Computed values

Calculations on h-BN (+2% (0001) biaxial strain) with GFN1-xTB (tight binding) yield a conduction-band effective mass of 0.72 m_0. Calculations on Te [C2/m] with LAK (remark: doubtful: the k-mesh, or the interpolation on it, may be too coarse) yield a D(E) averaged from about 0.2 eV below to about 0.2 eV above EF of 0.171 states/eV per atom. Calculations on orthorhombic SnWS4 [#74] with LAK (remark: doubtful: it includes the strain energy of another functional's geometry) yield a ΔEf of -0.48 eV atom⁻¹. With PET-OMat-S+D3(BJ) (machine-learned potential), we obtain for trigonal GaScYN3 [#156] (-0.75% (0001) biaxial strain) a mean atomic volume of 11.6 Å3/atom. With SevenNet-0 (machine-learned potential), we obtain for tetragonal Sn2In2Ag [#107] (-0.75% (001) biaxial strain) a mean atomic volume of 25.6 Å3/atom. With DFT-PBE, we obtain for tetragonal Ir2BaB2 [#139] a ΔEf of -0.51 eV atom⁻¹. When ZnGeN2 (Pna21) at ambient pressure is measured, the highest zone-centre phonon is 785.9 cm⁻¹ (single crystal, polarized micro-Raman). With DFT-PBEsol, we obtain for rhombohedral ZnGeN2 [#160] (at p = 12 GPa) (remark: without LO-TO splitting) a highest phonon wavenumber at q = 0 (without LO–TO splitting) of 835 1/cm. Calculations on LuTe [Fm-3m] (on the lattice of LuSe) with DFT-PBE yield a mean nearest-neighbour distance of 2.815 Å and an average nearest-neighbor distance at the 6-coordinate Te site of 2.815 Å.